Simulation summary

| Crystal | Symmetry | System | Method | Remark | Result | lab value |
|---|---|---|---|---|---|---|
| Hf$_{2}$TaRu | P4/mmm, tetragonal | - | PBEsol | - | lowest optical phonon frequency at Γ (imaginary shown as negative) 99.67 cm⁻¹ | - |
| CsY$_{2}$H$_{7}$ | Cmmm, orthorhombic | - | SevenNet-l3i5 (machine-learned potential) | - | compression modulus 31 GPa | - |
| Cd$_{2}$Zn$_{4}$S$_{2}$TeSe$_{3}$ | Cm, monoclinic | uniaxially strained by -1% along [001] | PBEsol | - | electron band mass 0.09 m_e | - |
| TaVGe | Imma, orthorhombic | uniaxially strained by -0.8% along [100] | HSE06 | - | atomic volume 14.9 Å3/atom | - |
| NaNbWO$_{6}$ | P-42$_{1}$m, tetragonal | +0.5% biaxial strain parallel to (001) | PBEsol | - | atomic volume 12.5 Å3/atom | - |
| thiourea (thiocarbamide) phase VI | Pnma, orthorhombic | - | rVV10 | - | directionally averaged hole effective mass (harmonic mean) 2.185 m_e | - |
| Ag$_{12}$AuIn$_{3}$ | P4/mmm, tetragonal | - | r²SCAN | - | calculated density 10.52 g cm⁻³; average nearest-neighbour interatomic distance 2.929 Å; length of lattice vector a 4.169 Å; lattice parameter c 16.68 Å; average of the 12 shortest interatomic distances from the Au site 2.916 Å | - |
| Cd$_{3}$MnS$_{3}$Se | Amm2, orthorhombic | - | r²SCAN | - | electron band mass 0.14 m_e | - |
| NbSn3Se6Te2 | P3m1 | - | r²SCAN+D3(BJ) | - | E$_{f}$ -0.26 eV per atom | - |
| NbW$_{3}$Se$_{5}$Te$_{3}$ | P3m1, trigonal | - | PBEsol | - | mean density of states in a window of roughly ±0.4 eV centred on E$_{F}$ 0.261 states/eV per atom | - |
| Tl2PdF3Br | Amm2 | +6.75% shear strain between [001] and [100] | MS0 | - | electron band mass 0.89 m_e | - |
| Ga$_{4}$Al$_{3}$NSb$_{6}$ | R3m, rhombohedral | - | r²SCAN | - | atomic volume 26.5 Å3/atom | - |
| VAl2 | I4/mmm | - | HSE06 | not the ground state | mean density of states in a window of roughly ±0.2 eV centred on E$_{F}$ 0.346 states/eV per atom; DOS spin polarization near E$_{F}$ -6.98 %; polycrystalline shear modulus in the Voigt-Reuss-Hill approximation 55.65 GPa; Young's modulus (Voigt–Reuss–Hill average) 144.8 GPa; C$_{11}$ 180.0 GPa; C$_{12}$ 117.5 GPa | - |
| Y$_{2}$FeO$_{4}$ | I4/mmm, tetragonal | - | r²SCAN | doubtful | atomic volume 12.1 Å3/atom | - |
| Ni3Cd | I4/mmm | on the lattice of Ni3Ga | OFR2 | - | net magnetization 0.25 μB per atom | - |
| HfZr3P4 | P-6m2 | P-6m2 order with 15% unlike pairs | r²SCAN | - | mean density of states in a window of roughly ±0.4 eV centred on E$_{F}$ 0.297 states/eV per atom; E − E(P-3m1 ordering) -0.378 meV/atom | - |
| Rb$_{2}$PuO$_{2}$Cl$_{4}$ | C2/m, monoclinic | - | mBEEF | - | maximum site-projected spin moment 2.100 Bohr magnetons | - |
| Zr$_{2}$Mo$_{2}$C$_{3}$ | R-3m, rhombohedral | - | r²SCAN+rVV10 | - | mean density of states in a window of roughly ±0.2 eV centred on E$_{F}$ 0.439 states/eV per atom | - |
| BaCrF6 | R-3m | spins alternating (10-10) planes | r²SCAN | - | atomic volume 13.8 Å3/atom | BaCrF6 (R-3m): volume 13.83 Å³/atom (diffraction) |
| Cr$_{3}$Au$_{5}$ | Cmmm, orthorhombic | - | optB88-vdW | not the ground state | mean density of states in a window of roughly ±0.2 eV centred on E$_{F}$ 0.611 states/eV per atom; DOS spin polarization near E$_{F}$ 37.56 %; maximum site-projected spin moment 4.003 Bohr magnetons | - |
| Co$_{2}$PtPd | P4/mmm, tetragonal | NSP calculation | r²SCAN | - | atomic volume 12.6 Å3/atom | - |
| LaPdCuLi | R3m | +1.2% shear strain between [11-20] and [1-100] | PBEsol | - | mean density of states in a window of roughly ±0.2 eV centred on E$_{F}$ 0.500 states/eV per atom; average electron speed at the Fermi level 4.294 10⁵ m/s; strain energy E$_{s}$ 0.241 meV/atom; shear stress σ$_{s}$ 0.327 GPa | - |
| Sr$_{2}$LiAuO$_{4}$ | P4/mmm, tetragonal | - | PBEsol | - | E$_{f}$ -1.97 eV per atom | - |
| TlInCuCl$_{2}$Br$_{2}$ | I4mm, tetragonal | - | WC | - | atomic volume 25.6 Å3/atom | - |